Computed values

We ran BEEF-vdW on Ti2SSe3 (Pm) (-3% uniaxial strain along [100]) and found that its density of states within about 0.2 eV of the Fermi level is 0.244 states/eV per atom, its energy relative to the unstrained cell is 1.306 meV/atom and its uniaxial stress, positive in tension is -0.498 GPa.

When CdHg3Zn4S8 (P3m1) is calculated with Stillinger-Weber (force field), the elastic constant C44 is 24.35 GPa, the Poisson's ratio (Hill average) is 0.339, the longitudinal speed of sound in a polycrystal is 4.645 km/s, the transverse speed of sound in a polycrystal is 2.291 km/s and the elastic Debye temperature is 272.1 K.

When WRu2Zn (Fm-3m) is calculated with vdW-DF-cx, the density of states within about 0.2 eV of the Fermi level is 0.155 states/eV per atom and the mean Fermi velocity is 5.157 10⁵ m/s.

We ran DFT (PBEsol) on PdNiAgSn (I-4m2) (at the lattice parameters of PdNiCuSn) and found that its resistivity times mean free path, ρλ (mean over directions) is 9.089 10⁻¹⁶ Ω m², its resistivity times mean free path, ρλ (in the basal plane) is 10.73 10⁻¹⁶ Ω m² and its resistivity times mean free path, ρλ (along c) is 6.959 10⁻¹⁶ Ω m².

When IrGe<sub>2</sub> (Pnnm) is calculated with r2SCAN meta-GGA, the density of states within about 0.2 eV of the Fermi level is 0.393 states/eV per atom, the Drude plasma energy (mean over directions) is 5.044 eV and the resistivity times mean free path, ρλ (mean over directions) is 13.26 10⁻¹⁶ Ω m².

We ran HSE06 hybrid DFT on Cr2Ga (I4/mmm) (remark: without LO-TO splitting) and found that its highest zone-center phonon frequency is 429 cm⁻¹.

Experimentally, unstrained PtSi (Pnma) has a volume of 14.95 Å³/atom (diffraction). We ran DFT (PBEsol) on orthorhombic PtSi (Pnma) (+2% strain applied along the [001] axis) and found that its volume is 15.0 Å³ per atom.

Measurements on TlPS3 (Immm) find a volume of 24.65 Å³/atom (diffraction). We ran PET-OMAD-S (machine-learned potential) on TlPS<sub>3</sub> (Immm) and found that its volume is 23.7 Å³ per atom.

We ran PET-OMat-S (machine-learned potential) on In<sub>5</sub>N<sub>3</sub>P<sub>2</sub> (R-3m) and found that its formation energy is 0.28 eV per atom.

When MgPb<sub>3</sub>SnSe<sub>5</sub> (R3m) (at the lattice parameters of MgPb<sub>3</sub>SnS<sub>5</sub>) is calculated with DFT (PBEsol) (remark: without LO-TO splitting), the highest zone-center phonon frequency is 258 cm⁻¹.

When ordered AgZnAl<sub>0.5</sub>Ga<sub>0.5</sub>S<sub>3</sub> (P1) is calculated with r2SCAN+D4, the mean electron effective mass is 0.22 electron masses.

When Cs<sub>2</sub>LiAuF<sub>6</sub> (I4/mmm) (strained +6.75% in shear between [110] and [001]) is calculated with r2SCAN+D3(BJ), the static dielectric constant is 10.5.

When NbFe5 (F-43m) (at 6 GPa) is calculated with r2SCAN+rVV10, the net magnetic moment is 1.88 μB per atom.

When VIr<sub>2</sub>Ni<sub>2</sub> (C2/m) is calculated with DFT (PBEsol) (remark: without LO-TO splitting), the highest zone-center phonon frequency is 238 cm⁻¹.

We ran r2SCAN meta-GGA on Na<sub>2</sub>PbCl<sub>4</sub> (Cmmm) (remark: doubtful) and found that its mean electron effective mass is 0.70 electron masses.

When RbCaSbI<sub>6</sub> (P312) is calculated with r2SCAN meta-GGA, the volume is 48.7 Å³ per atom.

We ran DFT-LDA on CaGeSeO<sub>6</sub> (P312) and found that its shear modulus (Hill average) is 69.43 GPa, its Young's modulus (Hill average) is 176.8 GPa, its elastic constant C11 is 304.7 GPa, its elastic constant C12 is 122.3 GPa and its elastic constant C13 is 64.17 GPa.

When Ag<sub>8</sub>BC<sub>3</sub> (Pm-3m) is calculated with HISS, the computed band gap is 0.00 eV.

When ordered In<sub>0.75</sub>Ga<sub>0.25</sub>Se<sub>0.75</sub>S<sub>0.25</sub> (Cm) (+1.5% strain applied along the [001] axis) is calculated with rVV10, the volume is 28.7 Å³ per atom.

We ran HSE06 hybrid DFT on Ca<sub>4</sub>Te<sub>3</sub>O (Pm-3m) and found that its hole mass (harmonic mean over directions) is 0.522 m_e.

We ran HSE06+BSE on LiO (P-62m) and found that its binding energy of the lowest direct exciton is 3.288 eV.

Experimentally, unstrained CaWO4 (I41/a) has a static permittivity of 10 (ceramic, microwave frequency). We ran DFT (PBEsol) on CaWO4 (I41/a) (+1.5% biaxial strain in the (001) plane, other dimensions held) and found that its static dielectric constant is 11.8.

We ran revPBE0+SOC on Sn2Ge3SeTe4 (R3m) and found that its computed smallest direct gap is 1.021 eV.

When CoSnCl<sub>5</sub>F (P1) is calculated with HSE06 hybrid DFT (remark: without LO-TO splitting), the highest zone-center phonon frequency is 413 cm⁻¹.